Computed values

crystal  symmetry  case  functional  remark  result  measured
Mn₅NiSn₂N₂  I4/mmm, tetragonal  -  hybrid DFT (HSE06)  doubtful: it includes the strain energy of another functional's geometry  heat of formation -0.12 eV atom⁻¹  -
wurtzite BeTe  -  (0001) plane strained biaxially by +2.4%, remaining dimensions unchanged  MS2  -  calculated electronic band gap 2.56 eV  unstrained BeTe (zinc blende, F-43m): band gap 2.8 eV (300 K, indirect, optical reflection)
Ga₄B₂PSb₅  P3m1, trigonal  -  DFT (LDA)  -  heat of formation 0.12 eV atom⁻¹  -
Si2CGe  R3m  -  mBEEF  doubtful: it includes the strain energy of another functional's geometry  heat of formation 0.32 eV atom⁻¹  -
L10 CoPt  P4/mmm, tetragonal  +2% strain along the [001] axis, no transverse cell relaxation  revTPSS  -  magnetic moment 1.15 μ_B/atom  unstrained CoPt (P4/mmm): net moment 1.2 μB/atom
TaWRu₄Pt₂  I4/mmm, tetragonal  -  optPBE-vdW  -  mean atomic volume 15.0 Å^3/atom  -
PdSbSe  Pmn2₁, orthorhombic  -  DFT (r2SCAN)  -  mean atomic volume 22.5 Å^3/atom  PdSbSe (P213): volume 21.08 Å³/atom (diffraction)
TiAg  P6̄m2, hexagonal  superlattice with 1/1 periodicity  hybrid DFT (HSE06)  -  calculated electronic band gap 0.00 eV  -